1. BiNaS2 (R-3m): PBEsol crystal density 5.244 g/cc, mean distance to the closest neighbouring atom 2.841 Å, lattice parameter along the a axis 4.013 Å, lattice constant c 20.16 Å, mean distance d_avg of the 6 nearest atoms from the Bi site 2.819 Å
2. rutile O2Os: PBEsol crystal density 11.69 g/cc, mean distance to the closest neighbouring atom 1.945 Å, lattice parameter along the a axis 4.455 Å, lattice constant c 3.181 Å, mean distance d_avg of the 6 nearest atoms from the Os site 1.978 Å; vs experimental value: density = 11.37 g/cm³ (single crystal), a = 4.52, c = 3.2 Å (C4 (rutile) type)
3. ordered Mg3Sb1.5As0.5 (Cm): PBEsol crystal density 3.948 g/cc, mean distance to the closest neighbouring atom 2.779 Å, lattice parameter along the a axis 16.02 Å, unit-cell edge length b 4.516 Å, lattice constant c 7.727 Å, lattice angle β of the conventional cell 118.1 deg
4. AlBN2 (R3m): PBEsol crystal density 3.333 g/cc, mean distance to the closest neighbouring atom 1.642 Å, lattice parameter along the a axis 2.847 Å, lattice constant c 14.01 Å, mean distance d_avg of the 4 nearest atoms from the B site 1.674 Å
5. TiNbCN (P4/mmm): PBEsol crystal density 6.790 g/cc, mean distance to the closest neighbouring atom 2.168 Å, lattice parameter along the a axis 3.067 Å, lattice constant c 4.336 Å, mean distance d_avg of the 6 nearest atoms from the Nb site 2.169 Å
6. ordered K0.25Li0.75F (Pm-3m): PBEsol crystal density 2.307 g/cc, mean distance to the closest neighbouring atom 2.304 Å, lattice parameter along the a axis 4.608 Å, average distance between Li and its 6 nearest neighbours 2.304 Å, average distance between K and its 6 nearest neighbours 2.304 Å
7. TaW (P4/nmm): PBEsol crystal density 18.30 g/cc, mean distance to the closest neighbouring atom 2.758 Å, lattice parameter along the a axis 3.192 Å, lattice constant c 6.499 Å, mean distance d_avg of the 8 nearest atoms from the W site 2.758 Å
8. Ag2MgSc (Fm-3m): PBEsol crystal density 6.421 g/cc, mean distance to the closest neighbouring atom 2.882 Å, lattice parameter along the a axis 6.656 Å, mean distance d_avg of the 8 nearest atoms from the Mg site 2.882 Å
9. ordered PtGe0.5Si0.5 (P4mm): PBEsol crystal density 13.55 g/cc, mean distance to the closest neighbouring atom 2.482 Å, lattice parameter along the a axis 3.463 Å, lattice constant c 5.014 Å, mean distance d_avg of the 10 nearest atoms from the Pt site 2.732 Å
10. Al2GaN4Sc (R3m): PBEsol crystal density 5.007 g/cc, mean distance to the closest neighbouring atom 2.084 Å, lattice parameter along the a axis 2.982 Å, lattice constant c 29.03 Å, mean distance d_avg of the 6 nearest atoms from the Ga site 2.110 Å
11. zinc-blende SeZn, +0.8% biaxial strain parallel to (001): PBEsol crystal density 5.316 g/cc, mean distance to the closest neighbouring atom 2.447 Å, min. Se–1NN distance 2.447 Å, longest Se bond length in the first coordination shell 2.447 Å, εzz (z normal to the (001) plane) -0.960 %; vs experimental value: unstrained SeZn (F-43m): density = 5.26 g/cm³ (300 K)
12. CMoV (R3m): PBEsol crystal density 7.649 g/cc, mean distance to the closest neighbouring atom 2.036 Å, lattice parameter along the a axis 2.931 Å, lattice constant c 13.91 Å, mean distance d_avg of the 3 nearest atoms from the V site 2.007 Å
13. rock-salt TiC (Fm-3m): PBEsol crystal density 5.026 g/cc, mean distance to the closest neighbouring atom 2.147 Å, lattice parameter along the a axis 4.293 Å, mean distance d_avg of the 6 nearest atoms from the Ti site 2.147 Å; vs experimental value: density = 4.9 g/cm³ (whisker), a = 4.329 Å (fcc)
14. tetragonal As2BaFe2: r2SCAN (remark: doubtful: a missing or small moment may come from starting with too little spin, or none) crystal density 6.798 g/cc, mean distance to the closest neighbouring atom 2.518 Å, lattice parameter along the a axis 3.925 Å, lattice constant c 12.65 Å, mean distance d_avg of the 4 nearest atoms from the Fe site 2.296 Å; vs experimental value: a = 3.957, c = 12.969 Å (tetragonal, 175 K)
15. L12 Ag3In, -1.5% biaxial strain parallel to (001): PBEsol (remark: doubtful: the k-mesh, or the interpolation on it, may be too coarse) crystal density 10.27 g/cc, longest In bond length in the first coordination shell 2.949 Å, εzz (z normal to the (001) plane) 2.929 %
16. wurtzite CdTe (P63mc): PBEsol crystal density 5.821 g/cc, mean distance to the closest neighbouring atom 2.811 Å, lattice parameter along the a axis 4.585 Å, lattice constant c 7.521 Å, mean distance d_avg of the 4 nearest atoms from the Te site 2.812 Å; vs experimental value: density = 5.9 g/cm³ (wurtzite, 300 K), a = 4.57, c = 7.47 Å (wurtzite, 298 K)
17. rhombohedral GeSe: PBEsol crystal density 5.780 g/cc, mean distance to the closest neighbouring atom 2.665 Å, lattice parameter along the a axis 3.915 Å, lattice constant c 9.842 Å, mean distance d_avg of the 6 nearest atoms from the Se site 2.799 Å; vs experimental value: c = 10.01 Å (powder XRD); GeSe (orthorhombic, Pnma): density = 5.52 g/cm³
18. ordered Hf0.75Ti0.25H2 (I4/mmm): PBEsol crystal density 10.07 g/cc, mean distance to the closest neighbouring atom 1.962 Å, lattice parameter along the a axis 4.795 Å, lattice constant c 8.484 Å, average distance between Ti and its 8 nearest neighbours 1.943 Å, average distance between Hf and its 8 nearest neighbours 2.019 Å
19. 3C-CSi, [110] axis strained uniaxially by -0.8%: PBEsol crystal density 3.240 g/cc, mean distance to the closest neighbouring atom 1.880 Å, min. C–1NN distance 1.880 Å, longest C bond length in the first coordination shell 1.885 Å, mean transverse normal strain 0.124 %; vs experimental value: unstrained CSi (3C, F-43m): density = 3.21 g/cm³
20. zinc-blende InP (F-43m), [001] axis strained uniaxially by +1.5%: PBEsol crystal density 4.745 g/cc, mean distance to the closest neighbouring atom 2.550 Å, min. In–1NN distance 2.550 Å, longest In bond length in the first coordination shell 2.550 Å, mean transverse normal strain -0.526 %; vs experimental value: unstrained InP (F-43m): density = 4.79 g/cm³ (theoretical density)
21. C2TaTi (R-3m): PBEsol crystal density 10.03 g/cc, mean distance to the closest neighbouring atom 2.181 Å, lattice parameter along the a axis 3.097 Å, lattice constant c 15.12 Å, mean distance d_avg of the 6 nearest atoms from the Ti site 2.174 Å
22. CSi3 (R3m): r2SCAN crystal density 2.733 g/cc, mean distance to the closest neighbouring atom 2.021 Å, lattice parameter along the a axis 3.391 Å, lattice constant c 17.63 Å, mean distance d_avg of the 4 nearest atoms from the C site 2.004 Å
23. Ta2TiCN2 (P-6m2): PBEsol crystal density 11.85 g/cc, mean distance to the closest neighbouring atom 2.191 Å, lattice parameter along the a axis 2.946 Å, lattice constant c 8.386 Å, mean distance d_avg of the 6 nearest atoms from the Ti site 2.165 Å
24. SiZr2 (I4/mcm): PBEsol crystal density 6.182 g/cc, mean distance to the closest neighbouring atom 2.744 Å, lattice parameter along the a axis 6.555 Å, lattice constant c 5.265 Å, mean distance d_avg of the 10 nearest atoms from the Si site 2.766 Å; vs experimental value: density = 6.04 g/cm³ (Al2Cu type), a = 6.609 Å (tetragonal)
25. Ru2TiV (Fm-3m): r2SCAN crystal density 8.994 g/cc, mean distance to the closest neighbouring atom 2.623 Å, lattice parameter along the a axis 6.057 Å, average distance between V and its 8 nearest neighbours 2.623 Å, average distance between Ti and its 8 nearest neighbours 2.623 Å
26. TiNi2Pt (Fm-3m): PBEsol crystal density 11.81 g/cc, mean distance to the closest neighbouring atom 2.544 Å, lattice parameter along the a axis 5.874 Å, mean distance d_avg of the 8 nearest atoms from the Pt site 2.544 Å
27. hcp Hf (P63/mmc): PBEsol crystal density 13.77 g/cc, mean distance to the closest neighbouring atom 3.092 Å, lattice parameter along the a axis 3.154 Å, lattice constant c 4.998 Å, mean distance d_avg of the 12 nearest atoms from the Hf site 3.123 Å; vs experimental value: density = 13.31 g/cm³ (hexagonal, 298 K), a = 3.206, c = 5.087 Å (α, hcp, 298 K)
28. NaS2Tl (R-3m): r2SCAN crystal density 5.456 g/cc, mean distance to the closest neighbouring atom 2.771 Å, lattice parameter along the a axis 3.922 Å, lattice constant c 19.98 Å, mean distance d_avg of the 6 nearest atoms from the S site 2.813 Å
29. Al3As2N (I-4m2): PBEsol crystal density 3.829 g/cc, mean distance to the closest neighbouring atom 2.213 Å, lattice parameter along the a axis 3.743 Å, lattice constant c 15.15 Å, mean distance d_avg of the 4 nearest atoms from the N site 2.031 Å
30. AuGa (P4/nmm): r2SCAN crystal density 12.61 g/cc, mean distance to the closest neighbouring atom 2.579 Å, lattice parameter along the a axis 3.668 Å, lattice constant c 5.221 Å, mean distance d_avg of the 14 nearest atoms from the Ga site 3.092 Å
31. zinc-blende AsGa, +4.5% biaxial strain parallel to (001): PBEsol crystal density 5.057 g/cc, mean distance to the closest neighbouring atom 2.493 Å, min. As–1NN distance 2.493 Å, longest As bond length in the first coordination shell 2.493 Å, εzz (z normal to the (001) plane) -4.267 %; vs experimental value: unstrained AsGa (cubic, F-43m): density = 5.32 g/cm³ (298 K)
32. CdZn2S3 (I-4m2): PBEsol crystal density 4.473 g/cc, mean distance to the closest neighbouring atom 2.362 Å, lattice parameter along the a axis 3.883 Å, lattice constant c 16.71 Å, mean distance d_avg of the 4 nearest atoms from the S site 2.392 Å